cubic Ti₄Co₇Ge₆ in Im3̄m, Ni atom occupying a Ti lattice site, 12.5% Ni doping / r2SCAN / lattice constant a: 7.566 Å / mean distance from the doped site to its 12 nearest neighbours: 2.646 Å / change in volume per atom: -0.975 %
SrPt4B in P6/mmm, Al substituting for Pt (6-fold site), 1 in 24 / r2SCAN / lattice constant a: 5.549 Å / lattice constant c: 7.551 Å / mean distance from the doped site to its 6 nearest neighbours: 2.807 Å / change in volume per atom: 0.368 %
wurtzite-stannite Cu₂MnGeS₄ / r2SCAN / lattice constant a: 7.570 Å / lattice constant b: 6.468 Å / lattice constant c: 6.216 Å [experiment: a = 7.635, b = 6.527, c = 6.244 Å (single crystal, 293 K, single-crystal X-ray diffraction, on the paper's own axes)]
monoclinic MgO in Cm / PBEsol / lattice constant a: 5.635 Å / lattice constant b: 3.253 Å / lattice constant c: 10.57 Å / density: 2.807 g/cm³ / mean distance to the nearest neighbour: 1.977 Å / mean distance from Mg to its 4 nearest neighbours: 1.979 Å [experiment: MgO (periclase, Fm-3m): density = 3.6 g/cm³ (298 K)]
hexagonal Bi₂Ge₃O₉ in P6₃/m, Te atom occupying a Bi lattice site, 1/4 substitution / r2SCAN+D3(BJ) / lattice constant a: 7.016 Å / lattice constant c: 9.756 Å / mean distance from the doped site to its 3 nearest neighbours: 1.956 Å / change in volume per atom: 0.701 %
rhombohedral Pb₇S₅Se₂ in R3̄m / r2SCAN / lattice constant a: 4.266 Å / lattice constant c: 73.12 Å
2H-CuAlO₂, Bi atom occupying a Cu lattice site, 1/8 substitution / r2SCAN / lattice constant a: 2.847 Å / lattice constant c: 11.66 Å / mean distance from the doped site to its 2 nearest neighbours: 2.193 Å / change in volume per atom: 3.368 %
tetragonal Nb₂PdSi₂ in P4/mbm, Hf atom occupying a Nb lattice site, 1/12 substitution / r2SCAN / lattice constant a: 6.415 Å / lattice constant c: 3.705 Å / mean distance from the doped site to its 6 nearest neighbours: 2.704 Å / change in volume per atom: 0.688 %
Nb14WMn in P4/mmm / r2SCAN / lattice constant a: 6.505 Å / lattice constant c: 6.556 Å
Nb3W4 in R-3m / r2SCAN / lattice constant a: 4.546 Å / lattice constant c: 19.53 Å / density: 14.45 g/cm³ / mean distance to the nearest neighbour: 2.766 Å / shortest distance between two atoms: 2.757 Å
A-type Y2O3 in P-3m1, F substituting for O (6-fold site), 1 in 18 / r2SCAN / lattice constant a: 3.692 Å / lattice constant c: 5.769 Å / mean distance from the doped site to its 6 nearest neighbours: 2.674 Å / change in volume per atom: 0.638 %
hexagonal VGe₂ in P6₂22 / r2SCAN / lattice constant a: 4.778 Å / lattice constant c: 6.562 Å / density: 7.534 g/cm³ / mean distance to the nearest neighbour: 2.584 Å / shortest distance between two atoms: 2.583 Å [experiment: a = 4.806, c = 6.634 Å (C40 (CrSi2 type), metastable, synthesized at high pressure, X-ray powder diffraction)]
orthorhombic ordered ScAs₀.₂₅Sb₀.₇₅ in Cmmm / r2SCAN / lattice constant a: 8.202 Å / lattice constant b: 11.57 Å / lattice constant c: 4.076 Å
NiAgCu4 in P-3m1 / r2SCAN / lattice constant a: 2.606 Å / lattice constant c: 12.60 Å / density: 9.429 g/cm³ / mean distance to the nearest neighbour: 2.513 Å / shortest distance between two atoms: 2.483 Å
CaSnO3 in R-3 / HSE06 / lattice constant a: 5.500 Å / lattice constant c: 15.36 Å / density: 5.120 g/cm³ / mean distance to the nearest neighbour: 2.101 Å / mean distance from Ca to its 6 nearest neighbours: 2.382 Å [experiment: a = 5.487, c = 15.287 Å (diffraction); CaSnO3 (perovskite type, Pnma): density = 5.572 g/cm³ (X-ray cell volume)]
HfSnPtSe6, V substituting for Sn in a sheet, 1 in 4 / r2SCAN / lattice constant a: 6.432 Å / height between the outermost atoms: 3.077 Å / mean distance from the doped site to its 6 nearest neighbours: 2.538 Å / change in area per atom: -2.036 %
trigonal CaMg₂AsBi in P3m1, Ge atom occupying a Bi lattice site, 1/9 substitution / r2SCAN / lattice constant a: 4.515 Å / lattice constant c: 7.441 Å / mean distance from the doped site to its 7 nearest neighbours: 2.863 Å / change in volume per atom: -1.210 %
RbInSbH in R3m / HSE06 / lattice constant a: 4.607 Å / lattice constant c: 20.18 Å / density: 4.338 g/cm³ / mean distance to the nearest neighbour: 2.353 Å / mean distance from Rb to its 3 nearest neighbours: 2.916 Å
tetragonal PtPd₁₂In₃ in P4/mmm, Cd atom occupying an In lattice site (site 1 of 2), 1/6 substitution / r2SCAN / lattice constant a: 3.960 Å / lattice constant c: 16.01 Å / mean distance from the doped site to its 12 nearest neighbours: 2.829 Å / change in volume per atom: -0.064 %
Mg3HgSe4 in Pmn21 / HSE06 / lattice constant a: 8.507 Å / lattice constant b: 7.368 Å / lattice constant c: 6.919 Å
monoclinic MnFe₂Pt₂Ni₅ in C2/m, Co atom occupying a Fe lattice site, 1/6 substitution / PBEsol / lattice constant a: 8.013 Å / lattice constant b: 3.636 Å / lattice constant c: 8.111 Å / mean distance from the doped site to its 12 nearest neighbours: 2.529 Å / change in volume per atom: -0.512 %
K2PbSeTe in P-1, Sn substituting for Pb, 1 in 6 / HSE06 / lattice constant a: 9.428 Å / lattice constant b: 4.564 Å / lattice constant c: 9.905 Å / mean distance from the doped site to its nearest neighbour: 2.582 Å / change in volume per atom: -0.738 %
galena (PbS) in Fm-3m / r2SCAN / lattice constant a: 5.974 Å [experiment: a = 5.918 Å (150 K, diffraction)]
hexagonal BaSi₂ in P6/mmm, Zn atom occupying a Si lattice site, 1/24 substitution / r2SCAN / lattice constant a: 4.112 Å / lattice constant c: 5.162 Å / mean distance from the doped site to its 3 nearest neighbours: 2.391 Å / change in volume per atom: 0.708 %
monoclinic Sc₆GeS₅ in C2/m / r2SCAN / lattice constant a: 6.454 Å / lattice constant b: 11.17 Å / lattice constant c: 6.449 Å
hexagonal WN in P6̄m2, La atom occupying a W lattice site, 12.5% La doping / r2SCAN / lattice constant a: 2.929 Å / lattice constant c: 2.974 Å / mean distance from the doped site to its 6 nearest neighbours: 2.442 Å / change in volume per atom: 8.457 %
monoclinic In₂Au₂Sn in P2₁/m / r2SCAN / lattice constant a: 4.750 Å / lattice constant b: 4.763 Å / lattice constant c: 11.01 Å / density: 10.13 g/cm³ / mean distance to the nearest neighbour: 2.794 Å / β of the conventional cell: 102.3 °
tetragonal Sr₃AsClBr₂ in P4/mmm, Se atom occupying a Br lattice site, 1/8 substitution / r2SCAN / lattice constant a: 6.166 Å / lattice constant c: 6.264 Å / mean distance from the doped site to its 4 nearest neighbours: 2.983 Å / change in volume per atom: -0.205 %
monoclinic Ga₆NAs₄Sb in Cm / r2SCAN / lattice constant a: 14.71 Å / lattice constant b: 3.911 Å / lattice constant c: 9.314 Å
hexagonal W₂MoSe₂Te₄ in P6̄m2, Nb atom occupying a Mo lattice site, 1/4 substitution / r2SCAN+rVV10 / lattice constant a: 3.473 Å / lattice constant c: 21.36 Å / mean distance from the doped site to its 6 nearest neighbours: 2.600 Å / change in volume per atom: 0.443 %
YbBO3 in R-3c, Ga substituting for B, 1 in 8 / r2SCAN / lattice constant a: 4.929 Å / lattice constant c: 16.06 Å / mean distance from the doped site to its 3 nearest neighbours: 1.823 Å / change in volume per atom: 0.762 %
γ-BeCu / r2SCAN / lattice constant a: 2.672 Å / density: 6.316 g/cm³ / mean distance to the nearest neighbour: 2.314 Å / shortest distance between two atoms: 2.314 Å [experiment: a = 2.702 Å (γ, B2)]